VLi6Cl8 Suzuki phase was studied in r²SCAN, where its cell volume per atom equals 18.0 Å³ per atom. Experimentally, it has a volume of 18.18 Å³/atom (diffraction). Pd3Ni4V2Ti (space group Cm) was studied in r²SCAN, where its cell volume per atom equals 12.8 Å³ per atom. Within r²SCAN, TaHfN2 (space group P6_3/mmc) is found to have a cell volume per atom of 11.1 Å³ per atom. Dy4Li6S9 (space group R3m) was studied in r²SCAN, where its cell volume per atom equals 20.5 Å³ per atom. Within GGA-PBEsol, TiVMn (space group Imma) is found to have a cell volume per atom of 13.2 Å³ per atom. Within r²SCAN, ZrIrBe4 (space group F-43m) is found to have a cell volume per atom of 11.1 Å³ per atom. Within r²SCAN, SrLa2Cu2O6 (space group I4/mmm) is found to have a cell volume per atom of 13.3 Å³ per atom. Within r²SCANh, YLaI3Cl3 (space group P-6) is found to have a cell volume per atom of 31.0 Å³ per atom. Within r²SCAN, InLi4 (space group C2/m) is found to have a cell volume per atom of 18.5 Å³ per atom. Within r²SCAN, Li2KAs (space group Pmmn) is found to have a cell volume per atom of 23.3 Å³ per atom. Within r²SCAN+U, KFePtF6 (space group F-43m) is found to have a cell volume per atom of 15.6 Å³ per atom. Mo4LaN5 (space group P4/mmm) (spin-restricted) was studied in r²SCAN, where its cell volume per atom equals 12.4 Å³ per atom. Within r²SCAN+rVV10, anti-La2O3-type Mg3N2 is found to have a cell volume per atom of 11.4 Å³ per atom. Na2LiDyCl6 (space group R3) was studied in r²SCAN+rVV10, where its cell volume per atom equals 23.7 Å³ per atom. Within r²SCAN, Ti3NbC2 (space group R-3m) is found to have a cell volume per atom of 13.5 Å³ per atom. MnSr2GeO6 (space group Fm-3m) was studied in r²SCAN+U, where its cell volume per atom equals 11.0 Å³ per atom. Within r²SCAN, OsRe3N (space group P-3m1) is found to have a cell volume per atom of 12.6 Å³ per atom. Zr2GdB6 (space group P6_3/mmc) was studied in r²SCAN, where its cell volume per atom equals 11.0 Å³ per atom. Within r²SCAN+U, VCa4O5 (space group C2/m) is found to have a cell volume per atom of 12.9 Å³ per atom. Within r²SCAN, W3O8Cl2 (space group P6mm) is found to have a cell volume per atom of 23.1 Å³ per atom. In5IrK (space group P4/mmm) was studied in r²SCAN, where its cell volume per atom equals 24.7 Å³ per atom. CmWO3N (space group P-1) was studied in r²SCAN+rVV10, where its cell volume per atom equals 13.1 Å³ per atom. Within GGA-PBE, CdK4P2 (space group R-3m) is found to have a cell volume per atom of 36.9 Å³ per atom. BaPtCd (space group Pnma) was studied in r²SCAN, where its cell volume per atom equals 26.5 Å³ per atom.